Computed values

compound & space group & experiment & method & computed Eg^dir [eV] \\
\hline
SnHfBa4O8 & C2/m, monoclinic & - & r2SCAN & 4.144 \\
α-quartz silica & - & SiO2 (P42/mnm): optical gap 8.75 eV (single crystal, 290 K, optical absorption threshold) & r2SCAN & 6.836 \\